Within HSE06 hybrid DFT, In1 Mg1 Pt1 [#216] is found to have a formation energy of -0.69 eV per atom.

Ge1 Hf1 Mo1 [#62] (+1% biaxial strain parallel to (010), zero out-of-plane strain) was studied in HSE06 hybrid DFT, where its calculated band gap equals 0.00 eV.

Na2 Rh1 [#225] was studied in PET-OMat-S (machine-learned potential), where its elastic constant C11 equals 19.19 GPa, its elastic constant C12 equals 12.88 GPa and its elastic constant C44 equals -2.33 GPa.

Cl1 F5 [#36] was studied in G0W0+BSE, where its binding energy of the lowest direct exciton equals 3.624 eV, its energy of the lowest bright exciton equals 4.237 eV and its refractive index at 589 nm with excitons equals 1.531.

Within HSE06 hybrid DFT, Cu3 P1 [#221] is found to have a volume of 21.4 Å³ per atom. Experiment gives Cu3 P1 (P63cm) a volume of 12.48 Å³/atom (diffraction).

H1 V2 [#141] was studied in DFT-LDA, where its calculated band gap equals 0.00 eV. When VH0.5 (alloy) is measured, the band gap is 0 eV (a metal, no gap).

Cd1 In2 La1 Zn1 [#119] was studied in PBEsol+D3(BJ), where its volume equals 22.9 Å³ per atom.

Within HSE12, CaIrO3-type MgGeO3 (-1% (100) biaxial strain) is found to have a calculated smallest direct gap of 5.444 eV. Experimentally, unstrained MgGeO3 (Pbca) has an optical gap of 5.68 eV (polycrystal, 295 K, diffuse reflectance).

Within DFT (PBEsol), C1 N1 Na1 O1 [#160] is found to have a volume of 14.2 Å³ per atom. Experiment gives C1 N1 Na1 O1 (R3m) a volume of 13.93 Å³/atom (diffraction).

Within r2SCAN meta-GGA, KNaHOCl [Pm] is found to have a highest zone-centre vibration of the computed cell of 3785 cm⁻¹ and an energy of mixing from K2HOCl and Na2HOCl in the P21/m structure of 9.826 meV/atom.

Ca1 S2 [#140] was studied in DFT (PBEsol), where its mean electron effective mass equals 0.56 electron masses.

Cu1 Mg4 Rh1 [#97] (+2.25% [110]/[001] shear strain) was studied in revTPSS, where its calculated band gap equals 0.00 eV.

Mo1 Ru1 Ta1 V1 [#99] was studied in DFT-LDA, where its density of states within about 0.2 eV of the Fermi level equals 0.476 states/eV per atom and its mean Fermi velocity equals 3.638 10⁵ m/s.

K2 Nb1 O6 Sn1 [#225] was studied in r2SCAN meta-GGA, where its density of states within about 0.2 eV of the Fermi level equals 0.502 states/eV per atom.

Ca2SSe [P4/mmm] (+0.75% biaxial strain in the (001) plane) was studied in r2SCAN meta-GGA, where its volume equals 25.0 Å³ per atom.

Within r2SCAN meta-GGA, Cd1 Se1 Te3 Zn3 [#38] is found to have a volume of 28.6 Å³ per atom.

Within DFT (PBEsol), C1 N4 V2 Zr3 [#156] is found to have a net magnetic moment of 0.06 μB per atom.

Within r2SCAN+rVV10, Sn2TiSiO6 [R3] is found to have a volume of 14.3 Å³ per atom.

Within r2SCAN meta-GGA, ZnGa2SiAs4 [I-42m] (+2% biaxial strain in the (100) plane, other dimensions held) (remark: without LO-TO splitting) is found to have a highest zone-center phonon frequency of 366 cm⁻¹.

Within HSE06+BSE, C1 Cu1 N1 Se1 [#160] (using the CuCNS cell parameters) is found to have a refractive index at 589 nm with excitons of 2.541.

Al1 Ga1 S3 [#9] was studied in r2SCAN meta-GGA, where its hole mass (harmonic mean over directions) equals 1.508 m_e, its highest zone-centre vibration of the computed cell equals 497.8 cm⁻¹ and its energy of mixing from Ga2S3 and Al2S3 in the Cc structure equals 2.383 meV/atom.

Within HSE06+D3, Br6 Ga2 Pb1 [#146] (-4.5% biaxial strain parallel to (0001), zero out-of-plane strain) is found to have a calculated band gap of 3.63 eV.

BaRhO6I [P312] was studied in AM05, where its mean electronic relative permittivity equals 4.956, its long-wavelength refractive index (mean over directions) equals 2.226 and its birefringence (extraordinary less ordinary index) equals -0.566.

Within rev-vdW-DF2, Bi1 In1 [#129] (remark: without LO-TO splitting) is found to have a highest zone-center phonon frequency of 113 cm⁻¹.

Hf1 O3 Pb1 [#160] (at 15 GPa) was studied in DFT (PBEsol) (remark: without LO-TO splitting), where its highest zone-center phonon frequency equals 686 cm⁻¹.

Be1 S4 Zn3 [#215] was studied in DFT (PBEsol), where its highest zone-centre vibration of the computed cell equals 505.6 cm⁻¹, its Poisson's ratio (Hill average) equals 0.291, its longitudinal speed of sound in a polycrystal equals 5.938 km/s, its transverse speed of sound in a polycrystal equals 3.221 km/s and its elastic Debye temperature equals 409.4 K.

Ag2 Li1 Mg4 [#166] was studied in LDA (VWN), where its density of states within about 0.2 eV of the Fermi level equals 0.386 states/eV per atom.

Ga1 S4 W1 [#12] was studied in HSE06 hybrid DFT, where its calculated band gap equals 0.50 eV.

Al2 Mn1 Si1 [#194] was studied in r2SCAN meta-GGA (remark: without LO-TO splitting), where its highest zone-center phonon frequency equals 414 cm⁻¹.

Al1 C1 Nb2 [#166] (+3% (0001) biaxial strain) was studied in PBEsol+DMFT, where its calculated band gap equals 0.00 eV. Experiment gives unstrained Al1 C1 Nb2 (MAX phase) a band gap of 0 eV (metallic, no gap).

Within HSE06 hybrid DFT, Ir1 Ti4 Zn3 [#123] is found to have a lowest optical phonon at the zone centre (negative if imaginary) of 52.12 cm⁻¹.

Ag1 In1 Te2 [#121] (-1% (110) biaxial strain) was studied in r2SCAN meta-GGA, where its strain normal to the (110) plane equals 0.160 %.